Simulation summary

Q: What does DFT-r2SCAN give for Lu31BiO32(O2)16 (Cm)?
A: The volume is 12.2 Å³/atom.

Q: What does DFT-r2SCAN give for Zn<sub>4</sub>Pt (I4/m)?
A: The volume is 14.0 Å³/atom.

Q: What does r²SCAN+rVV10 give for In2Se5 (C2)?
A: The volume is 28.2 Å³/atom.

Q: What does DFT-r2SCAN give for Cu24Ti4OsMo3Se32 (I-42m)?
A: The volume is 22.0 Å³/atom.

Q: What does DFT-r2SCAN give for RhTi<sub>3</sub>C<sub>2</sub> (P6<sub>3</sub>/mmc)?
A: The volume is 11.9 Å³/atom.

Q: What does r²SCAN+rVV10 give for AlAs<sub>3</sub>O<sub>6</sub> (Cc)?
A: The volume is 14.6 Å³/atom.

Task: estimate the DFT-r2SCAN result for InAsTe<sub>3</sub> (P2<sub>1</sub>/m).
Answer: volume 31.2 Å³/atom

Q: What does DFT-r2SCAN give for Ba<sub>6</sub>Ga<sub>2</sub>O<sub>10</sub> (I4/m)?
A: The volume is 17.9 Å³/atom.

Task: estimate the DFT-r2SCAN result for Pt2NiGe (Immm) (no spin).
Answer: volume 13.9 Å³/atom

Task: estimate the r²SCANh result for Al<sub>7</sub>GaLi<sub>8</sub>Rb<sub>16</sub>H<sub>48</sub> (C2/m).
Answer: volume 14.5 Å³/atom

Q: What does HSEsol give for Nd<sub>8</sub>Ag<sub>7</sub>NaCs<sub>16</sub>Br<sub>48</sub> (Fm-3m)?
A: The volume is 36.3 Å³/atom.

Task: estimate the DFT-r2SCAN result for anhydrous magnesium sulfate (Cmcm) (non-spin-polarized).
Answer: volume 11.0 Å³/atom
As measured, MgSO4 (Cmcm) has a volume of 11.03 Å³/atom (300 K, diffraction).

Q: What does DFT-r2SCAN give for Fe<sub>4</sub>NbSc (F-43m)?
A: The volume is 14.1 Å³/atom.

Q: What does DFT-r2SCAN give for SnPd<sub>4</sub> (Cmmm)?
A: The volume is 17.4 Å³/atom.

Task: estimate the DFT-r2SCAN result for Ni<sub>4</sub>LaB (P6/mmm).
Answer: volume 12.9 Å³/atom
When it is measured, the volume is 13.90 Å³/atom (diffraction).

Task: estimate the DFT-r2SCAN result for In<sub>31</sub>GeN<sub>32</sub> (Pm-3m).
Answer: volume 12.6 Å³/atom